DFT results

formula & space group & case & functional & remark & result & measured \\
\hline
SrCuSb & P63/mmc & - & PET-MAD-S 1.6 (machine-learned potential) & - & volume per atom 26.1 A^3/atom & - \\
wurtzite GaBi & P63mc & at 2 GPa & PBEsol & - & D(E) averaged from about 0.2 eV below to about 0.2 eV above E$_F$ 0.061 states/eV per atom & - \\
LaTiSi & I41md & - & AM05 & - & computed VBM–CBM gap 0.00 eV & - \\
Li$_3$AlAs$_2$Mo$_2$O$_{14}$ & P$\bar{1}$ & - & r²SCAN0 & - & computed direct band gap 5.399 eV & - \\
Fe$_5$Ni$_2$ & C2/m & (001) biaxial strain, ε = -1.2% & PBE & - & volume per atom 11.3 A^3/atom & - \\
MoCr3 & Cmmm & +3% uniaxial strain along [010] & PBE & - & computed VBM–CBM gap 0.00 eV & - \\
K₂AgGaF₆ & #225 & - & PBEsol & doubtful & mean nearest-neighbour distance 2.171 Å; average nearest-neighbor distance at the 6-coordinate Ga site 1.903 Å & - \\
CuCo$_3$ & P$\bar{6}$m2 & shear strain of +3.38% between the [1$\bar{1}$00] and [0001] directions & PBE & - & mean nearest-neighbour distance 2.452 Å; minimum first-shell distance around Cu 2.499 Å; longest Cu bond length in the first coordination shell 2.634 Å & - \\
CdZn$_2$SSe$_2$ & Cm & uniaxial strain ∥ [100]: +1% & PBE & - & unit-cell edge length a 13.70 Å; b-axis length 4.060 Å; lattice parameter c 5.782 Å; density ρ 4.943 g/cm3; mean nearest-neighbour distance 2.446 Å; minimum first-shell distance around Cd 2.570 Å & - \\
Hg₃SSeTe & #156 & - & SevenNet-0 (machine-learned potential) & - & lowest Γ-point phonon frequency excluding acoustic modes (imaginary reported as negative) 15.43 cm-1 & - \\
AlGa$_4$As$_5$ & R3m & - & PBE+D3 & - & formation energy per atom -0.38 eV per atom & - \\
CuAlAsCl & R3m & (0001) biaxial strain, ε = +2.4% & vdW-DF-cx & - & volume per atom 22.7 A^3/atom & - \\
SrMnNO$_2$ & P4/mmm & - & AM05 & - & net spin moment 0.37 μ_B/atom & - \\
AlB2-type YB2 & P6/mmm & -3% uniaxial strain along [11-20] & LDA & - & lowest Γ-point phonon frequency excluding acoustic modes (imaginary reported as negative) 359.8 cm-1 & - \\
FePd & P6$_3$/mmc & (0001) biaxial strain, ε = -1% & PBEsol & - & D(E) averaged from about 0.2 eV below to about 0.2 eV above E$_F$ 0.741 states/eV per atom; average v$_F$ 3.978 10⁵ m/s; spin polarization P close to the Fermi level -61.48 %; maximum local spin moment 2.833 Bohr magnetons; mean in-plane stress σ$_∥$ (positive = tensile) -3.870 GPa & unstrained FePd (CuAuI type, P4/mmm): ordered moment 2.85 μB (for Fe) \\
Pt$_2$LaZn & P4/mmm & - & r2SCAN & without LO-TO splitting & highest-frequency Γ mode without LO–TO splitting 166 cm-1 & - \\
BaCaSn$_2$O$_6$ & Amm2 & same cell size and shape as BaCaTi$_2$O$_6$ & r2SCAN & - & mean nearest-neighbour distance 2.094 Å; average nearest-neighbor distance at the 6-coordinate Sn site 1.973 Å & - \\
defect chalcopyrite CdGa2Se4 & I-4 & -1% biaxial strain in the (001) plane & PBE & - & orientationally averaged effective hole mass (harmonic average) 0.303 m0; total energy per atom referenced to zero strain 0.812 meV per atom; mean in-plane stress σ$_∥$ (positive = tensile) -0.412 GPa & - \\
CsAgP$_2$S$_6$ & Imm2 & - & mBJ & doubtful & effective mass of electrons 1.43 m0 & - \\
La2ScTa & Pmm2 & on the lattice of La2ScV & SCAN & - & D(E) averaged from about 0.2 eV below to about 0.2 eV above E$_F$ 1.362 states/eV per atom; average v$_F$ 2.480 10⁵ m/s & - \\
tetragonal perovskite BaTiO$_3$ & - & (100) biaxial strain, ε = +1.5% & PBEsol & - & total energy per atom referenced to zero strain 3.754 meV per atom; mean in-plane stress σ$_∥$ (positive = tensile) 3.334 GPa & - \\
MnS$_2$ & Pnma & - & PET-OMat-S (machine-learned potential) & doubtful: it relaxed to a cell whose proportions differ from the given one's by over 8%; without LO-TO splitting & highest-frequency Γ mode without LO–TO splitting 355 cm-1 & MnS2 (pyrite, Pa-3): highest zone-centre phonon 480 cm⁻¹ (powder, Raman scattering in diamond anvil cell) \\
SrCdRuO$_4$ & I4mm & - & r2SCAN & doubtful: it includes the strain energy of another functional's geometry & formation energy per atom -1.65 eV per atom & - \\
Hg$_2$ZnTe$_3$ & C2 & - & PBE & doubtful & orientationally averaged effective hole mass (harmonic average) 0.520 m0 & - \\